Formula & Space group & System & Theory & Remark & Result & experimental value \\
\hline
TiBiFe2O6 & R3 & - & GGA-PBEsol & not the ground state & lattice parameter a 5.295 Å; c-axis lattice parameter 14.19 Å; volumetric mass density 6.717 g/cm³; mean nearest-neighbour distance 1.979 Å & - \\
Li (metallic lithium) & Im$\bar{3}$m & - & r²SCAN+D3(BJ) & - & C44 10.80 GPa; Poisson's ratio (Voigt–Reuss–Hill average) 0.359 & C44 = 8.8 GPa (300 K), Poisson's ratio = 0.36 (bcc, 298 K) \\
rock salt lead sulphide & - & - & GGA-PBE & - & volume 27.1 Å3/atom & volume = 25.91 Å³/atom (150 K, diffraction) \\
cubic PbZrO3 & Pm-3m & started as Pm-3m & GGA-PBE & - & E$_f$ -2.44 eV atom⁻¹ & - \\
COSiSr & P3m1 & - & SevenNet-l3i5 (machine-learned potential) & - & volume 18.1 Å3/atom & - \\
InCu7O4 & C2/m & +0.5% uniaxial strain along [001] & LDA & - & calculated band gap 0.52 eV & - \\
Cs2Ge2Cl3Br3 & Cm & - & GGA-PBE & - & transverse sound velocity v$_t$ of the polycrystalline aggregate 1.277 km/s; Debye temperature (elastic) 127.0 K & - \\
MoPZr & P$\bar{6}$2m & biaxial ε$_∥$ = -1.6%, (0001) plane & optB88-vdW & doubtful: it includes the strain energy of another functional's geometry & strain energy per atom 29.89 meV per atom & - \\